DFT results

Calculations on In_Sn in orthorhombic Ag₂SnGeS₄ [Pmn2₁] with r²SCAN with HSE06 band edges yield a full width at half maximum of the emission band at room temperature for electron capture at charge 0 of 0.34 eV.
Calculations on monoclinic Sr(NO₂)₂·H₂O (100) [P2₁] (2 O (out of O₂H) termination above 2 N (out of N₂O), O (out of N₂O), N, H (out of O₂H) and 2 O) with r²SCAN yield a γ_surf of 0.41 J/m².
Calculations on V_In⁰ in ψ-Au₃In₂ (In-rich) with r²SCAN (remark: ends as Au on In's site beside a vacancy of Au) yield a formation energy of 0.62 eV.
Calculations on La_Hg in rhombohedral HgCdSeS [R3m] with HSE06 yield an ε(+/0) − Ev of 0.69 eV and an Ec − ε(+/0) of 0.00 eV.
With r²SCAN, we obtain for Mg4Nb2O9 [P-3c1] a heat of formation of -3.00 eV per atom. When it is measured, the formation enthalpy is -4424 kJ/mol (powder, DSC heat of reaction of MgO with Nb2O5).
Calculations on C_O in monoclinic Mg₂Pt₃O₈ [C2/m] (site 4i at 0.1 0 0.36) with HSE06 (remark: further charges may be stable) yield an ε(0/-) − Ev of 1.90 eV and an Ec − ε(0/-) of 1.14 eV.
Calculations on the (10-10) surface of LaCrTeO6 [P-31c] (ending in Cr (out of CrTe) over half a plane of O, half a plane of O, Te (out of CrTe) and La2O4, from the bulk band edges) with HSE06 yield an E_vac − E_VBM of 6.70 eV.
With r²SCAN, we obtain for the Si_Hf-Sc_Hf complex in monoclinic HfO₂ an ε(0/-) − Ev of 0.41 eV and an ε(-/2-) − Ev of 4.00 eV.
Calculations on monoclinic Ca₄GeN₄ (101̄) [P2₁/c] (Ge termination above N) with r²SCAN yield a γ_surf of 1.14 J/m².
With r²SCAN with HSE06 band edges, we obtain for Oᵢ in rooseveltite (BiAsO₄) (remark: further charges may be stable) a zero-phonon line for hole capture in charge state -1 of 2.41 eV and a Franck–Condon shift for hole capture at charge -1 of 2.18 eV.
With r²SCAN+U+rVV10, we obtain for triclinic CoC₈O₄F₄·4H₂O (11̄0) [P1̄] (a half-occupied layer of O termination above H, from the bulk band edges) an E_vac − E_VBM of 6.19 eV.
Calculations on V_F⁰ in α-BaAlF₅ (site 4a at 0.11 0.65 0.33, F-rich) with r²SCAN yield an E_f (unrelaxed) of 6.99 eV and a ΔM_tot of 1 μ_B.